MnBi intermetallic (P6₃/mmc, hexagonal), ε_biax = -1.5% in the (112̄0) plane
functional: revTPSS
average DOS within approximately ±0.2 eV of the Fermi level: 0.486 states/eV per atom
⟨v_F⟩: 5.524 10⁵ m/s
spin polarization ratio near the Fermi energy: 2.03 %
largest local spin magnetic moment μ_spin: 3.357 μB
experiment: MnBi (P63/mmc): ordered moment = 3.9 μB (for Mn, at 5 K, by neutron diffraction, on a single crystal)

CoNiGeSi (P21), +3% uniaxial strain along [010], other dimensions held
functional: DFT-PBEsol
average DOS within approximately ±0.2 eV of the Fermi level: 0.479 states/eV per atom
strain energy per atom: 8.709 meV per atom
uniaxial tensile stress (negative in compression): 7.499 GPa

CGe₂Si₂Sn (P3m1, trigonal)
functional: DFT (LDA)
average DOS within approximately ±0.2 eV of the Fermi level: 0.271 states/eV per atom

C1b MnNiSb
functional: DFT-PBE
average DOS within approximately ±0.2 eV of the Fermi level: 0.251 states/eV per atom
⟨v_F⟩: 7.951 10⁵ m/s
spin polarization ratio near the Fermi energy: 94.46 %
largest local spin magnetic moment μ_spin: 3.686 μB
ħω_p (directional average): 5.018 eV
ρ × λ (directional average): 16.08 10⁻¹⁶ Ω m²
experiment: ordered moment = 3.85 μB (for Mn, XMCD sum rules); MnNiSb (F-43m): plasma energy = 4.46 eV (film, 300 K, IR reflectance)

Fe₂LaO₆Sb (R32, rhombohedral)
functional: DFT-r2SCAN
average DOS within approximately ±0.2 eV of the Fermi level: 0.343 states/eV per atom
spin polarization ratio near the Fermi energy: -34.29 %
largest local spin magnetic moment μ_spin: 3.785 μB

Sr₂PbNbO₆ (strontium lead niobium oxide) (Fm3̄m, cubic)
functional: DFT-r2SCAN
average DOS within approximately ±0.2 eV of the Fermi level: 0.178 states/eV per atom

MnB₂ (manganese boride) (P6/mmm, hexagonal), ε_biax = -2.4% in the (112̄0) plane
functional: optB88-vdW
remark: not the ground state
average DOS within approximately ±0.2 eV of the Fermi level: 0.316 states/eV per atom
⟨v_F⟩: 4.939 10⁵ m/s
spin polarization ratio near the Fermi energy: -0.29 %
largest local spin magnetic moment μ_spin: 1.716 μB
experiment: unstrained MnB2 (P6/mmm): ordered moment = 2.6 μB (powder, for Mn, neutron diffraction)

GaN (gallium nitride) (P6̄m2, hexagonal)
functional: DFT-PBEsol
average DOS within approximately ±0.2 eV of the Fermi level: 0.265 states/eV per atom
⟨v_F⟩: 5.020 10⁵ m/s
relative energy vs. the wurtzite polymorph: 925.9 meV per atom

Pd₂CuIn intermetallic (P6̄m2, hexagonal), at 4 GPa
functional: DFT-PBEsol
average DOS within approximately ±0.2 eV of the Fermi level: 0.527 states/eV per atom

PtPd₂ intermetallic (P3̄m1, trigonal), lattice fixed to that of PtNi₂
functional: DFT-PBEsol
average DOS within approximately ±0.2 eV of the Fermi level: 1.411 states/eV per atom
⟨v_F⟩: 4.067 10⁵ m/s

AlWCo6 (P4/mmm)
functional: DFT-r2SCAN
average DOS within approximately ±0.2 eV of the Fermi level: 0.739 states/eV per atom
spin polarization ratio near the Fermi energy: -73.76 %
largest local spin magnetic moment μ_spin: 1.554 μB

A-Nd₂O₃
functional: DFT-PBE
average DOS within approximately ±0.2 eV of the Fermi level: 4.385 states/eV per atom
spin polarization ratio near the Fermi energy: 100 %
largest local spin magnetic moment μ_spin: 2.986 μB
experiment: ordered moment = 1.87 μB (for Nd, give or take 0.1, at 0.28 K, by neutron diffraction, on a polycrystal)